First-principles data

LAK run on NiAs-type magnesium selenide [P63/mmc, No. 194], under biaxial strain of +1% in the (0001) plane finished: strain energy = 1.957 meV per atom, avg. in-plane stress (+ = tension) = 1.523 GPa
PET-OMAD-S (machine-learned potential) run on Sc6OsRu3Au2 [I4mm] finished: E_form = -0.66 eV/atom
GW (G₀W₀@PBEsol) run on γ-InSe [R3m] finished: calculated smallest valence-to-conduction band gap at the same k-point = 1.050 eV; vs experiment: smallest direct gap 1.35 eV (rhombohedral)
r2SCAN+D3(BJ) run on AlGaIn2SbAs2P [Cm, No. 8] finished: mh* (harmonic average over directions) = 0.124 mₑ, formation energy referenced to the Cm phases of In2GaAlAs3P and In2GaAlSb3P = 21.88 meV per atom
PET-MAD-S 1.6 (machine-learned potential) run on TiHf2Sc6Mg3 [Cmmm, No. 65] finished: bulk modulus = 55 GPa
HSE06 hybrid DFT run on Rb2CdHgSb2 [P-6m2] finished: calculated electronic band gap = 0.00 eV
DFT-LDA run on TiN [F-43m] finished: N(E) within ~0.2 eV of EF = 0.430 states/eV per atom, average vF = 5.098 10⁵ m/s, shear modulus (VRH average) = 87.32 GPa, Young's modulus (Voigt–Reuss–Hill average) = 232.3 GPa, total energy with respect to the NaCl-type structure = 421.5 meV per atom, ν_VRH = 0.330; vs experiment: TiN (Fm-3m): Young's modulus 350 GPa, Poisson's ratio 0.22; TiN (cubic, Fm-3m): shear modulus 192 GPa
HSE06 hybrid DFT run on VNi2Al [Fm-3m] finished: calculated electronic band gap = 0.00 eV; vs experiment: band gap 0 eV (Heusler, a metal, no gap)
HISS run on Au8Mn3Cu [C2/m] finished: net spin moment = 1.14 μB/atom
r2SCAN meta-GGA run on ZnGeP2 (zinc germanium diphosphide) [Pna21, No. 33] (remark: without LO-TO splitting) finished: highest-frequency Γ mode without LO–TO splitting = 395 cm^-1; vs experiment: ZnGeP2 (I-42d): highest zone-centre phonon 399 cm⁻¹ (optical phonon spectroscopy)
HSEsol run on AlRhPdTa [I4/mmm, No. 139] finished: V/N = 14.3 A^3/atom
PET-OMAD-S (machine-learned potential) run on VS (vanadium(II) sulfide) [Pnma, No. 62], +2.25% shear, axes [001] and [100] (remark: without LO-TO splitting) finished: highest-frequency Γ mode without LO–TO splitting = 413 cm^-1